DFT results

Q: What does r²SCAN+rVV10 give for GaGeSe4 in I-42m?
A: The K0 is 27 GPa.

Q: What does r²SCAN give for cubic InCoSc2 in Fm-3m, no. 225?
A: The K0 is 85 GPa.

Q: What does r²SCAN+rVV10 give for stibnite Sb2S3 in Pnma?
A: The K0 is 29 GPa.
Measurements on Sb2S3 (Pnma) find a bulk modulus of 27.2 GPa (300 K, synchrotron powder XRD).

Q: What does r²SCAN give for cubic IrRhP in Fm-3m, no. 225?
A: The K0 is 273 GPa.

Q: What does r²SCAN give for orthorhombic Co2MnRe in Cmcm, no. 63?
A: The K0 is 220 GPa.

Q: What does GGA-PBEsol give for tetragonal La3BN3 in P4/mmm, no. 123?
A: The K0 is 127 GPa.

Q: What does r²SCAN give for SrSiN2 in I-42d?
A: The K0 is 146 GPa.

Task: estimate the r²SCAN+D4 result for orthorhombic In2Se5 in P212121, no. 19.
Answer: K0 17 GPa

Task: estimate the r²SCAN result for orthorhombic Pd3Ca2O5 in Cmmm, no. 65.
Answer: K0 160 GPa

Q: What does r²SCAN+rVV10 give for trigonal Th6GdPb4LiCl36 in P-3, no. 147?
A: The K0 is 20 GPa.

Q: What does r²SCAN give for SmNb4S8 in P63/mmc?
A: The K0 is 76 GPa.

Q: What does r²SCAN give for Zr8C7 in Fm-3m?
A: The K0 is 210 GPa.

Task: estimate the r²SCAN result for triclinic Hf7SrO15 in P-1, no. 2.
Answer: K0 166 GPa

Q: What does r²SCAN+rVV10 give for orthorhombic Ga4As2O9 in Pbam, no. 55?
A: The K0 is 109 GPa.

Q: What does r²SCAN+U give for tetragonal CoGe4O10 in P42/mnm, no. 136?
A: The K0 is 254 GPa.

Q: What does r²SCAN give for tetragonal Ti3Si4Se in I-4m2, no. 119?
A: The K0 is 120 GPa.

Q: What does r²SCAN give for rhombohedral SrCs2P2O6 in R-3m, no. 166?
A: The K0 is 62 GPa.

Task: estimate the r²SCAN result for tetragonal MoHf4Ge3 in I4/mcm, no. 140.
Answer: K0 159 GPa

Q: What does r²SCAN give for tetragonal Pt4Mg2Si in P4/mmm, no. 123?
A: The K0 is 172 GPa.

Q: What does r²SCAN give for orthorhombic Zn5O4F2 in Pmn21, no. 31?
A: The K0 is 139 GPa.

Q: What does r²SCAN+rVV10 give for monoclinic AlAuBe2Hg2Te6 in C2, no. 5?
A: The K0 is 53 GPa.

Task: estimate the r²SCAN result for orthorhombic Zn2HgSi3As6 in Pna21, no. 33.
Answer: K0 73 GPa

Task: estimate the r²SCAN result for orthorhombic InCo2Th2 in Cmmm, no. 65.
Answer: K0 101 GPa

Task: estimate the r²SCAN result for tetragonal BiSnCo2VTi in P-4m2, no. 115.
Answer: K0 148 GPa